Calculated properties

At the DFT-PBEsol level, Pb2TiBaO6 in P4mm shows a volume of 14.5 Å³/atom. At the DFT-HSE06 level, NiCu5Pt2 in I4/mmm (remark: doubtful: a missing or small moment may come from starting with too little spin, or none) shows a volume of 12.6 Å³/atom. At the DFT-r2SCAN level, SnCdK2S4 in I-42m shows a volume of 25.7 Å³/atom. According to DFT (LDA), ZrCd3 in P4/mmm has a volume of 19.7 Å³/atom. Experimentally, ZrCd3 (P4/mmm) has a volume of 20.99 Å³/atom (diffraction). According to DFT-PBEsol, cubic gallium antimonide has a volume of 28.5 Å³/atom. According to DFT-r2SCAN, SrGeSSe in P4/mmm has a volume of 25.7 Å³/atom. At the DFT-PBEsol level, tantalum pentoxide (Ta2O5) in C2/m (-1% biaxial strain in the (100) plane) shows a volume of 17.7 Å³/atom. Experimentally, unstrained Ta2O5 (Pmmm) has a volume of 12.73 Å³/atom (diffraction). At the GAM level, CuPtSr2P2 in Amm2 shows a volume of 21.8 Å³/atom. According to HISS, ordered Ca2LaAl0.5In0.5O in I4/mmm has a volume of 24.0 Å³/atom. At the DFT-PBEsol level, delafossite copper aluminum oxide in R-3m shows a volume of 9.9 Å³/atom. In experiments on it, the volume is 10.04 Å³/atom (diffraction). At the DFT-r2SCAN level, AlB2P2As in Imm2 (at 7.5 GPa) shows a volume of 14.2 Å³/atom. According to DFT-PBEsol, Ca5SeS3Te in Cm has a volume of 24.7 Å³/atom.